1. rock salt PbTe (No. 225), -2% [001] uniaxial strain: PET-OMAD-S (machine-learned potential) cell volume per atom 33 Å3/atom [lab value: unstrained PbTe (Fm-3m): volume 33.90 Å³/atom (diffraction)]
2. EuBi3 (No. 123), (001) biaxial strain, ε = +0.75%: PET-OMat-S (machine-learned potential) cell volume per atom 32 Å3/atom
3. wurtzite ZnSe (No. 186): PBE+D3(BJ) cell volume per atom 23 Å3/atom [lab value: volume 22.39 Å³/atom (diffraction)]
4. CdHgSe2 (No. 31): Stillinger-Weber (force field) cell volume per atom 28 Å3/atom
5. Mn3Co2NiSi6 (No. 65): GGA-PBEsol cell volume per atom 13 Å3/atom
6. InAlO3 (No. 12), +4.5% [001] uniaxial strain: GGA-PBEsol cell volume per atom 12 Å3/atom
7. MoTi3V2N6 (No. 25): MACE-MPA-0 (machine-learned potential) cell volume per atom 9 Å3/atom
8. TiSSe (No. 164): GFN1-xTB (tight binding) (remark: doubtful: it relaxed to a cell whose proportions differ from the given one's by over 8%) cell volume per atom 18 Å3/atom
9. GaNbS4 (No. 10), (100) biaxial strain, ε = -0.5%: PET-OMAD-S+D3(BJ) (machine-learned potential) cell volume per atom 18 Å3/atom
10. tetragonal perovskite BaTiO3, (100) biaxial strain, ε = -1%: rigid-ion Morse (force field) (remark: doubtful) cell volume per atom 13 Å3/atom [lab value: unstrained BaTiO3 (P4mm): volume 12.85 Å³/atom (diffraction)]
11. MgCdS2 (No. 156): GGA-PBEsol cell volume per atom 24 Å3/atom
12. SrZrO3 (No. 63): vdW-DF cell volume per atom 15 Å3/atom [lab value: SrZrO3 (Pnma): volume 13.79 Å³/atom (diffraction)]
13. SrMgSe2 (No. 166): GGA-PBEsol cell volume per atom 25 Å3/atom
14. Ba3SrNb2O9 (No. 194), -1.5% [1-100] uniaxial strain: GGA-PBEsol cell volume per atom 16 Å3/atom [lab value: unstrained Ba3SrNb2O9 (P63/mmc): volume 16.33 Å³/atom (diffraction)]
15. CsKH6SnO6 (No. 146), (0001) biaxial strain, ε = +3%: GGA-PBE cell volume per atom 12 Å3/atom
16. SnSi4C5 (I-4m2), at 15 GPa: GFN1-xTB (tight binding) cell volume per atom 11 Å3/atom
17. alpha-GaN, (11-20) biaxial strain, ε = +3.6%: GGA-PBE cell volume per atom 13 Å3/atom [lab value: unstrained GaN (P63mc): volume 11.52 Å³/atom (diffraction)]
18. NiPd2Zn (P4/mmm): MACE-MPA-0 (machine-learned potential) cell volume per atom 14 Å3/atom
19. zinc blende SnGe: revPBE cell volume per atom 31 Å3/atom
20. K2Ba3Sr3 (No. 160): GGA-PBE cell volume per atom 63 Å3/atom
21. In8P5As2Sb (No. 160): vdW-DF-C09 cell volume per atom 28 Å3/atom
22. SnGeSi2O8 (No. 71), +2% [100] uniaxial strain: r²SCAN cell volume per atom 9 Å3/atom
23. BaSrNb2O6 (P4/mmm), at 10 GPa: GGA-PBEsol cell volume per atom 13 Å3/atom
24. Sn2S3Se (P3m1): PBE+D3(BJ) cell volume per atom 23 Å3/atom
25. ScGa2AlO6 (No. 8), pressure: 3 GPa: PET-OMAD-S (machine-learned potential) cell volume per atom 10 Å3/atom
26. PdAuSn8 (C222): MACE-MPA-0 (machine-learned potential) cell volume per atom 25 Å3/atom
27. CoNiSi4 (No. 166), -1.5% [0001] uniaxial strain: GGA-PBEsol cell volume per atom 13 Å3/atom
28. Ba3NP (No. 221): revTPSS cell volume per atom 32 Å3/atom
29. In4Te2SeS (Fmm2), +1% biaxial strain in the (010) plane: GGA-PBEsol cell volume per atom 29 Å3/atom
30. Sr3Fe2O5Br2 (I4/mmm), +0.5% biaxial strain in the (001) plane: PBE+D3(BJ) (remark: not the ground state) cell volume per atom 16 Å3/atom [lab value: unstrained Sr3Fe2O5Br2 (I4/mmm): volume 16.56 Å³/atom (diffraction)]
31. TiMo (Cmmm): r²SCAN cell volume per atom 16 Å3/atom
32. WSe3 (P6/mmm): r²SCAN cell volume per atom 32 Å3/atom